Simulation summary

We ran rVV10 on TiBrI2 (Ama2) (+2% uniaxial strain along [010]) (remark: doubtful) and found that its volume is 33.5 Å³ per atom. We ran PET-OMat-S (machine-learned potential) on Ca₆SnSiO₂ (P4/mmm) (ordered P4/mmm structure with 67% unlike-atom pairs) and found that its volume is 21.9 Å³ per atom. We ran DFT (PBEsol) on the lithium calcium lead chloride Li₂CaPbCl₆ (R3) (-1.5% [0001] uniaxial strain) and found that its volume is 23.1 Å³ per atom. We ran r2SCAN meta-GGA on MgV5O12 (C2) and found that its volume is 13.3 Å³ per atom. When C₆H₁₁NO₂ (P-1) is calculated with PET-MAD-S 1.6+D3(BJ) (machine-learned potential), the volume is 7.6 Å³ per atom. In the lab, it shows a volume of 8.07 Å³/atom (293 K, diffraction). We ran DFT (PBEsol) on the lead hafnium selenide PbHfSe₃ (Pm-3m) and found that its volume is 26.9 Å³ per atom. When Re₃Pb intermetallic (P4mm) is calculated with r2SCAN meta-GGA, the volume is 18.0 Å³ per atom. We ran revTPSS on Cu₃SbS₄ (P-43m) and found that its volume is 19.8 Å³ per atom. Experiment gives Cu3SbS4 (I-42m) a volume of 19.55 Å³/atom (diffraction).